strained cells' stresses (PBEsol) gives TlSmSe2 (R-3m) (temperature: 300, carriers: holes, doping: 19) a longitudinal modulus, as AMSET was given it of 77 GPa.
r2SCAN predicts that CoMnN2 (R-3m) has a largest atomic moment of 3.09 μB, a magnetisation of 0.00 T and a size of the spin polarisation at Fermi level of 0.0 %.
r2SCAN gives KNiGa8 (Fm-3m) an energy of formation of -0.12 eV/atom.
a learned potential, quasi-harmonic to first order, on a structure that the potential relaxed and DFT didn't predicts that NaZr3N4 (Pm-3m) has a thermal expansion along c at 300 K by a learned potential of 8.3 10⁻⁶/K.
a calculation of effective masses (r²SCAN on HSE06's structure, without spin-orbit coupling) predicts that cadmium thiogallate (CdGa2S4) has a mean hole mass in r2SCAN of 1.35 mₑ, a density-of-states mass of the electrons of 0.24 mₑ, an electron mass in the lightest direction of 0.23 mₑ, an electron mass in the heaviest direction of 0.28 mₑ, an electrons' distance to the next band at their edge of 1.26 eV and a density-of-states mass of the holes of 3.90 mₑ. When it is measured, the hole mass is 0.59 m_e (single crystal, 10 K, analysis of measured exciton spectra) and the electron mass is 0.21 m_e (single crystal, along c, 10 K, analysis of measured exciton spectra).
r2SCAN predicts that LiSnP (R3m) (remark: without LO-TO splitting) has a top optical phonon of 324 cm-1.
r2SCAN gives LiMgNiSi (F-43m) an energy of formation of -0.33 eV/atom.
r²SCAN+rVV10 predicts that V2O5 (Cmcm) has a density-of-states mass of the electrons of 0.93 mₑ, an electron mass in the lightest direction of 0.26 mₑ, an electrons' distance to the next band at their edge of 0.17 eV, a density-of-states mass of the holes of 6.31 mₑ, a hole mass in the lightest direction of 1.15 mₑ and a holes' distance to the next band at their edge of 0.03 eV.
r2SCAN gives spinel Si3N4 a depth of absorption at 30.4 nm by TDDFT of 29.7 nm, a depth of absorption at 58.4 nm by TDDFT of 4.9 nm, a reflectance at 30.4 nm by TDDFT of 1.57 % and a reflectance at 58.4 nm by TDDFT of 41.8 %.
r2SCAN gives o-SiP2 (Pnma) an electronic permittivity of 8.54.
r2SCAN gives Ti2O (Pnnm) a density of 5.11 g/cm³, an energy above competing phases of 12 meV/atom and a states at Fermi level of 0.30 per eV per atom. In the lab, Ti2O (hexagonal, P-3m1) shows a density of 5 g/cm³ (X-ray density).
r2SCAN predicts that Sr4InGe3 (Pmm2) has a phonon-limited resistivity at 300 K of 45.9 μΩ cm.
a fit to the RPA's screening (on r²SCAN's bands) gives CsLaO2 (P63/mmc) an inverse range of the screening of 1.33 Å⁻¹.
PBEsol predicts that rock-salt CsH (Fm-3m) has a change of the gap with temperature near 300 K at a fixed lattice of -0.033 meV/K, an electronic permittivity in PBEsol of 3.5, a static permittivity in PBEsol of 10.7 and a mean energy of the polar phonons in PBEsol of 84 meV.
r2SCAN predicts that ZrNbP (Pnma) has a volume of 17.1 Å³/atom. When ZrNbP (Pnma) is measured, the volume is 17.08 Å³/atom (diffraction).
r²SCAN+rVV10 predicts that CsHgSb (P63/mmc) has a net moment of 0.00 μB/atom.